Calculated properties

- Al6PAs4Sb (P3m1), lattice parameters set to Ga6PAs4Sb values: LDA theoretical smallest valence-to-conduction band gap at the same k-point 0.627 eV
- Cd7MgTe8 (P3m1): evGW0@PBEsol theoretical smallest valence-to-conduction band gap at the same k-point 1.456 eV
- lanthanum niobate (I41/a), under uniaxial strain of -3% in the [001] direction: HSE06 theoretical smallest valence-to-conduction band gap at the same k-point 5.773 eV; vs observed: unstrained LaNbO4 (monoclinic fergusonite, C2/c): band gap = 4.35 eV (powder, UV-vis diffuse reflectance)
- Te2O3F2 (P-1), (001) biaxial strain, ε = +1%: HSE06+D3(BJ) theoretical smallest valence-to-conduction band gap at the same k-point 4.905 eV, total energy per atom referenced to zero strain 0.636 meV/atom, half-trace of the in-plane stress tensor (compression negative) 0.682 GPa
- InK2H5 (P4/mmm): HISS theoretical smallest valence-to-conduction band gap at the same k-point 2.862 eV, hole effective mass (harmonic mean over directions) 0.746 mₑ, Hill shear modulus 10.15 GPa, Hill-averaged Young's modulus 25.49 GPa, single-crystal elastic constant C11 34.18 GPa, single-crystal elastic constant C12 1.44 GPa
- Zn3PbS3Te (P3m1): r2SCAN+rVV10 theoretical smallest valence-to-conduction band gap at the same k-point 1.079 eV
- RbNaLi2S2 (P4mm): HSE06 theoretical smallest valence-to-conduction band gap at the same k-point 3.460 eV, hole effective mass (harmonic mean over directions) 1.063 mₑ
- AuAgY2Sr2Se6 (Amm2): HSE06 theoretical smallest valence-to-conduction band gap at the same k-point 2.361 eV
- hexagonal gallium(III) sulfide: HSE06 theoretical smallest valence-to-conduction band gap at the same k-point 2.962 eV; vs observed: Ga2S3 (Cc): band gap = 3.2 eV
- PdPtSe4 (P21/c), biaxially strained by +4.5% in the (001) plane, cell otherwise fixed: M06-2X theoretical smallest valence-to-conduction band gap at the same k-point 3.800 eV
- BiS2 (C2/c): vdW-DF3-opt1 theoretical smallest valence-to-conduction band gap at the same k-point 0.561 eV
- SnMgAsP (I212121): r2SCAN+D3(BJ) theoretical smallest valence-to-conduction band gap at the same k-point 1.358 eV
- In2Ga2AsP2Sb (P2), at 1 GPa: mBJ theoretical smallest valence-to-conduction band gap at the same k-point 0.774 eV
- CaAgAsS4 (I-4): AM05 theoretical smallest valence-to-conduction band gap at the same k-point 1.774 eV
- Ba2ZrSnO6 (I4/m): r2SCAN theoretical smallest valence-to-conduction band gap at the same k-point 4.792 eV; vs observed: BaZr0.5Sn0.5O3 (alloy, Pm-3m): band gap = 4.2 eV (UV-vis diffuse reflectance at room temperature)
- InGa2AlP4 (R3m), on the lattice of InGa2AlAs4: HSE06 theoretical smallest valence-to-conduction band gap at the same k-point 1.327 eV